Simulation summary

Formula & Space group & Case & Method & Remark & Result & experimental value \\
\hline
MgHfO3 (magnesium hafnium oxide) & #140 & - & DFT-PBEsol & - & effective mass of electrons 0.31 m_e & - \\
La2ScGaO6 (lanthanum scandium gallium oxide) & #123 & - & DFT-PBE & - & lattice constant a 4.020 Å; lattice parameter c 7.914 Å; ρ_calc 6.342 g/cm^3; mean nearest-neighbor separation 2.133 Å & - \\
Cd6SSe5 & P3m1 & - & PET-MAD-S 1.6 (machine-learned potential) & - & Hill shear modulus 16.23 GPa; VRH Young's modulus 43.96 GPa; elastic stiffness coefficient c11 73.90 GPa; elastic stiffness coefficient c12 39.95 GPa; elastic stiffness coefficient c13 36.48 GPa; elastic stiffness coefficient c33 78.04 GPa & - \\
SnSiGe2 & #160 & -3% biaxial strain in (0001), no Poisson relaxation & GFN1-xTB (tight binding) & - & E(ε) − E(0) 23.71 meV atom⁻¹; mean in-plane normal stress in the tension-positive convention -5.235 GPa & - \\
HfSnO4 (hafnium tin oxide) & #51 & biaxial ε∥ = -4.5%, (100) plane & DFT (LDA) & - & hole conductivity effective mass (directional harmonic mean) 3.353 m_e & - \\
Cu3GaN (copper gallium nitride) & #221 & - & DFT (LDA) & doubtful: it includes the strain energy of another functional's geometry & formation enthalpy 0.21 eV/atom & - \\
BaSnN2C2S2Cl2 & Pm & +0.8% biaxial strain in the (001) plane & DFT-PBEsol & - & lattice constant a 5.825 Å; length of lattice vector b 4.376 Å; lattice parameter c 8.528 Å; ρ_calc 3.439 g/cm^3; mean nearest-neighbor separation 1.903 Å; distance from tin to the closest atom in its first coordination shell 2.592 Å & - \\
LiSn2C4 (lithium tin carbide) & #38 & - & DFT-PBE & - & ρ_calc 4.427 g/cm^3; mean nearest-neighbor separation 1.804 Å; lattice constant a 3.409 Å; length of lattice vector b 5.219 Å; lattice parameter c 12.33 Å; average Sn-site bond length (4 nearest neighbors) 2.695 Å & - \\
ScTaO4 (scandium tantalum oxide) & #115 & under an applied pressure of 5 GPa & LAK & doubtful & effective mass of electrons 0.73 m_e & - \\
ZrSSe & - & two-dimensional structure & DFT-HSE06 & - & computed energy band gap 1.28 eV & - \\
HfGeNb2O8 & #25 & - & DFT-PBE & doubtful: it includes the strain energy of another functional's geometry & formation enthalpy -2.37 eV/atom & - \\
Sb2RuCoO6 & #99 & - & r2SCAN+rVV10 & - & DOS near EF (about ±0.2 eV) 0.459 states/eV per atom; near-EF spin polarization -60.76 %; maximum spin magnetic moment on a single atom 2.744 μB & - \\
KNiP3O9 & #146 & biaxial ε∥ = +0.75%, (11-20) plane & DFT-PBE & - & lattice parameter c 7.139 Å; ρ_calc 2.581 g/cm^3; mean nearest-neighbor separation 1.660 Å; distance from phosphorus to the closest atom in its first coordination shell 1.501 Å; largest P–ligand distance in the first coordination shell 1.638 Å; εzz (z normal to the (11-20) plane) -0.345 % & unstrained KNiP3O9 (R3): a = 10.076, c = 6.962 Å (diffraction) \\
LaYRu4Sb4 (lanthanum yttrium ruthenium antimonide) & #12 & +1.5% uniaxial deformation along [001], cell otherwise fixed & RPBE & - & DOS near EF (about ±0.2 eV) 0.477 states/eV per atom & - \\
Cs2AuInI6 (cesium gold indium iodide) & #123 & - & MACE-MPA-0 (machine-learned potential) & - & atomic volume 43.9 A^3/atom & - \\
VNiSi (vanadium nickel silicide) & #216 & +1.12% [001]/[110] shear strain & DFT-PBEsol & - & mean nearest-neighbor separation 2.340 Å; distance from silicon to the closest atom in its first coordination shell 2.339 Å; largest Si–ligand distance in the first coordination shell 2.355 Å & - \\